Simulation summary

Crystal & Symmetry & System & Theory & Calculated band gap [eV] & observed \\
\hline
BeZn$_{4}$S$_{3}$Te$_{2}$ & No. 160 & - & PBEsol & 0.4 & - \\
quicklime & No. 194 & - & GLLB-SC & 6.6 & CaO (Fm-3m): band gap 6.9 eV (direct, optical) \\
ordered Ba$_{2}$SiSe$_{3.5}$S$_{0.5}$ & No. 6 & - & HSE06 & 3.3 & - \\
LaRu$_{2}$Si$_{2}$N & No. 139 & - & r2SCAN & 0.0 & - \\
calcium thorium fluoride (CaThF$_{6}$) & No. 225 & - & optB86b-vdW & 6.9 & - \\
Ta-V-Pt compound Ta$_{3}$VPt$_{4}$ & No. 139 & - & HSE06 & 0.0 & - \\
zinc indium telluride (Zn$_{5}$InTe) & No. 123 & - & HSE06 & 0.0 & - \\
magnesium zinc oxide (MgZn$_{2}$O$_{3}$) & No. 119 & (110) biaxial strain, ε$_{∥}$ = -2.25%, ε$_{⊥}$ = 0 & HSE06 & 3.3 & MgZn2O3 (alloy, P63mc): band gap 3.99 eV (film, optical transmission) \\
PtPdIr₂O₈ & Immm & - & PBEsol+SOC & 0.0 & - \\
chalcopyrite copper aluminum sulfide & - & - & HISS & 3.6 & band gap 3.49 eV (chalcopyrite, 300 K, direct, electroreflectance) \\
MgCd2Se2Te & Imm2 & on the lattice of MgZn2Se2Te & HSE06 & 2.4 & - \\
copper platinum oxide (CuPtO$_{3}$) & No. 148 & - & LAK & 0.0 & - \\
BeGa2Te3Se & P1 & - & HSE06 & 1.7 & - \\
ScSbO$_{4}$ & No. 14 & - & LDA & 2.3 & - \\
ordered Cs$_{0.5}$Rb$_{0.5}$LaO$_{2}$ & No. 187 & - & HSE06 & 4.5 & - \\
CsKPdI$_{2}$Cl$_{2}$ & No. 10 & - & WC & 1.0 & - \\